Within PBEsol, MgScSe2 (space group P4/mmm, tetragonal) is found to have a formation energy per atom of -1.4 eV/atom.
Within r²SCAN+D3(BJ)-ATM, PoTeCl2 (space group C2/m, monoclinic) (remark: doubtful) is found to have a reciprocal of the direction-averaged inverse hole effective mass of 0.524 mₑ.
Within rev-vdW-DF2, Sn2Ge2SSe3 (space group Pm, monoclinic) (+1% biaxial strain parallel to (001)) is found to have an atomic volume of 26 Å³ per atom.
Within PBEsol+SOC, Sc2CrN3 (space group C2/m) is found to have a maximum spin magnetic moment on a single atom of 2.468 μ_B and a maximum absolute local orbital moment of 0.028 μ_B.
MnPb2 (space group I4/mcm, tetragonal) (+4.5% shear deformation between [110] and [001]) was studied in MS1, where its computed electronic band gap equals 0.0 eV.
GeS2 (space group I-42d, tetragonal) (uniaxial strain ∥ [110]: -2.4%) was studied in vdW-DF-cx, where its computed minimum direct band gap equals 2.708 eV.
Within HSEsol, B7N4As3 (space group I-4m2, tetragonal) is found to have a computed minimum direct band gap of 0.753 eV.
Cu2ZnGeTe4 (space group I-4) (-0.5% biaxial strain in the (001) plane) was studied in MACE-MPA-0 (machine-learned potential), where its atomic volume equals 28 Å³ per atom.
Within MEAM (force field), MoPd4 (space group R-3m, rhombohedral) (+0.75% biaxial strain parallel to (0001)) (remark: without LO-TO splitting) is found to have a highest Γ-point phonon frequency of 262 cm-1.
Within CHGNet 0.3.0 (machine-learned potential), La2NiP2 (space group I4/mmm) (+1.5% biaxial strain in the (100) plane) is found to have an atomic volume of 25 Å³ per atom.
Within r2SCAN, Ti3NbCo4Ni2Al2 (space group Cm, monoclinic) (remark: doubtful: the cell and its end members may not have kept one structure) is found to have a mixing enthalpy with respect to Cmmm Ti2Co2NiAl and Cmmm Nb2Co2NiAl of 17.38 meV/atom.
Within PBEsol, perovskite LaScO3 (uniaxial strain ∥ [010]: +1.2%) is found to have an energy difference ΔE with respect to the unstrained lattice of 1.147 meV/atom and a uniaxial stress σ (positive in tension) of 2.315 GPa.
Within r2SCAN, CaYPS (space group R3m, rhombohedral) is found to have an atomic volume of 23 Å³ per atom.
Within r2SCAN, TaNi6Sn (space group P4/mmm, tetragonal) ((110)-plane biaxial strain: +2%, cell clamped out of plane) is found to have an average nearest-neighbor distance of 2.576 Å, a minimum first-shell coordination distance d_min of Sn of 2.592 Å and a d_max from Sn to its first coordination shell of 2.685 Å.
Na2ThBr5Cl (space group Cm, monoclinic) was studied in rVV10, where its formation energy per atom equals -2.0 eV/atom.
Within LDA, RuCo2Ag (space group P3m1, trigonal) is found to have an average DOS within approximately ±0.2 eV of the Fermi level of 0.975 states/eV per atom, a Fermi velocity averaged over the Fermi surface of 3.112 10⁵ m/s, a spin polarization near the Fermi level of -6.18 % and a maximum spin magnetic moment on a single atom of 1.744 μ_B.
Within HSE06, Ag2CdGeS4 (space group I-4, tetragonal) is found to have an atomic volume of 23 Å³ per atom.
Sr2PdPtSn6 (space group Amm2, orthorhombic) was studied in HSE06, where its atomic volume equals 26 Å³ per atom.
BaSr3O4 (space group Pm-3m) (at 4 GPa) was studied in r2SCAN, where its atomic volume equals 18 Å³ per atom.
PtAl6Ge2 (space group P-62m) was studied in OFR2, where its formation energy per atom equals -0.2 eV/atom.
Within PET-OMat-S (machine-learned potential), CsCuCdS2 (space group Cmme, orthorhombic) (remark: without LO-TO splitting) is found to have a highest Γ-point phonon frequency of 382 cm-1.
Within r2SCAN, NbRh5 (space group Cmmm, orthorhombic) ((001)-plane biaxial strain: +2.4%, cell clamped out of plane) is found to have an average nearest-neighbor distance of 2.734 Å, a minimum first-shell coordination distance d_min of Nb of 2.742 Å and a d_max from Nb to its first coordination shell of 2.765 Å.
Within PBEsol, CaMg3Si2 (space group Pn-3m, cubic) is found to have an atomic volume of 23 Å³ per atom.
Within vdW-DF-C09, KLaPo2 (space group P63/mmc) is found to have a G_Hill of 14.83 GPa, an aggregate Young's modulus Y (VRH) of 37.48 GPa, an elastic constant C11 of 46.12 GPa, an elastic constant C12 of 18.47 GPa and an elastic constant C13 of 17.28 GPa.
B5N3P2 (space group Imm2, orthorhombic) was studied in r2SCAN, where its conduction-band effective mass equals 0.40 mₑ.
Within rev-vdW-DF2, tungstenite (WS2) (space group P63/mmc, hexagonal) (uniaxial strain ∥ [1-100]: -3%) (remark: without LO-TO splitting) is found to have a highest Γ-point phonon frequency of 435 cm-1. Experimentally, WS2 (P63/mmc) has a highest zone-centre phonon of 438 cm⁻¹ (at 300 K, by infrared reflectance, on a pressed pellet).
hcp Al (space group P63/mmc, hexagonal) was studied in HSEsol, where its computed electronic band gap equals 0.0 eV. In the lab, Al (phase not stated) shows a band gap of 0 eV (a metal, no gap).
In2BiP (space group P-4m2) was studied in HSE06 (remark: doubtful: it includes the strain energy of another functional's geometry), where its mixing enthalpy with respect to F-43m InP and F-43m InBi equals 91.25 meV/atom.
Cu3Zn2Al (space group Cmmm, orthorhombic) was studied in r2SCAN, where its formation energy per atom equals -0.2 eV/atom.
Pt2CuAl (space group P4/mmm, tetragonal) was studied in r²SCAN-L, where its formation energy per atom equals -0.7 eV/atom.
CoBi2O6 (space group P-31m) (+1.6% uniaxial strain along [0001]) was studied in HSE06, where its atomic volume equals 13 Å³ per atom.
Within PBEsol, La3Y3Zn3Al2Ga (space group Imm2, orthorhombic) is found to have a formation energy per atom of -0.4 eV/atom.